First-principles data

In₃Ga₂As₅ in Cm, monoclinic, V_As⁰ center (site 4 of 5), 40-atom cell, from the pure elements by r²SCAN -> formation energy 2.90 eV
AlNiCoTi in P4mm, tetragonal by MACE-MPA-0 (machine-learned potential) -> C44 91.16 GPa, νH 0.330
orthorhombic LaScO3 in Pnma, (100) surface, 5.8 Å film by PBE (remark: doubtful: it includes the strain energy of another functional's geometry) -> γ_surf 1.09 J m-2
Al₃GaIn₂N₆ in Cm, monoclinic by PBEsol -> theoretical maximum gap around the Fermi energy 1.629 eV, theoretical energy of the lowest unoccupied state relative to the highest occupied state 1.629 eV
Li₁₅Si₄ in I4̄3d, cubic by PBEsol -> lattice parameter a 10.52 Å; vs expt.: a = 10.685 Å
PtTe in R-3m, (10-11) surface, 6.8 Å film by MACE-MPA-0 (machine-learned potential) -> γ_surf 0.46 J m-2
Sb₂SeTe₂ in R3m, rhombohedral by LDA -> theoretical E_gap 0.15 eV; vs expt.: Sb2SeTe2 (alloy, R-3m): band gap 0.38 eV (4.2 K, infrared transmission)
InGaAlP3 in P3m1 by PBEsol -> lattice parameter a 3.942 Å, length of lattice vector c 19.54 Å